Within r2SCAN meta-GGA, K<sub>8</sub>Ba<sub>3</sub>PbIr<sub>4</sub>O<sub>16</sub> [Fmm2] is found to have a volume of 17.9 Å³/atom.

Ba<sub>3</sub>Au<sub>2</sub>Se<sub>2</sub> [I2<sub>1</sub>3] was studied in r2SCAN meta-GGA, where its magnetic moment equals 0.00 μB/atom.

Within r2SCAN+rVV10, BiIn<sub>2</sub>O<sub>3</sub>F<sub>3</sub> [P2<sub>1</sub>/c] is found to have a density of 7.58 g/cm³, an energy above competing phases of 33 meV/atom and a cohesive energy of 4.33 eV/atom.

Within DD-r2SCANH with spin-orbit coupling, CsBeVO4 [F-43m] is found to have an excess of the least direct gap over the band gap by DD-r2SCANH of 0.15 eV.

Within r2SCAN meta-GGA, PbPtTeO<sub>6</sub> [P-31c] is found to have an electronic permittivity by r2SCAN of 5.20.

Within r2SCAN meta-GGA, CaWN<sub>2</sub> [P6<sub>3</sub>/mmc] is found to have a volume of 11.2 Å³/atom.

Within r2SCAN meta-GGA, TaGaAs [I4/mmm] is found to have a formation energy of -0.35 eV/atom.

Within r2SCAN+U, NiWO<sub>4</sub> [I4<sub>1</sub>md] is found to have a volume of 10.8 Å³/atom. Measurements on NiWO4 (P2/c) find a volume of 10.65 Å³/atom (diffraction).

RhPdAuIn2 [Amm2] was studied in a learned potential, on a structure that the potential relaxed and DFT didn't, where its volume by a learned potential, on a structure that it relaxed and DFT didn't equals 16.64 Å³ per atom, its formation energy by a learned potential, on a structure that it relaxed and DFT didn't equals -0.434 eV per atom and its energy above rivals by a learned potential, on a structure that it relaxed and DFT didn't equals 47 meV per atom.

Within r2SCAN meta-GGA, the (110) surface of La3GaO6 [Cmc21] is found to have a surface energy of 0.87 J/m2.

Ca<sub>3</sub>N<sub>2</sub> [Pbcn] was studied in r2SCAN meta-GGA, where its density equals 2.84 g/cm³, its energy above competing phases equals 32 meV/atom and its cohesive energy equals 4.09 eV/atom. As measured, Ca3N2 (β, pseudohexagonal) has a density of 2.67 g/cm³ (theoretical (X-ray) density).

Hg2Mo3I7Br [P-1] was studied in r2SCAN+rVV10, where its shear modulus equals 5 GPa and its Young's modulus equals 14 GPa.